Calculated properties

revPBE run on ordered In₀.₅Ga₀.₅Sb (space group P3m1) finished: volume = 34.6 Å³ per atom
PBE+rVV10L run on cubic GaP finished: bulk modulus = 80 GPa [experimental value: bulk modulus = 89 GPa (cubic)]
rVV10 run on Mo₂Se₇TeW₂ (space group Cm), +0.75% biaxial strain in the (100) plane finished: volume = 22.3 Å³ per atom
r2SCAN run on hcp Rh finished: elastic constant C33 = 477.5 GPa, elastic constant C44 = 76.92 GPa, Poisson's ratio (Hill average) = 0.327, longitudinal speed of sound in a polycrystal = 5.892 km/s, transverse speed of sound in a polycrystal = 2.989 km/s, elastic Debye temperature = 415.6 K [experimental value: Rh (Fm-3m): longitudinal speed of sound = 6 km/s (polycrystal), transverse speed of sound = 3470 m/s; Rh (fcc, Fm-3m): Poisson's ratio = 0.26 (293 K); Rh (phase not stated): Debye temperature = 480 K (calorimetric, Debye fit near T/theta = 0.3)]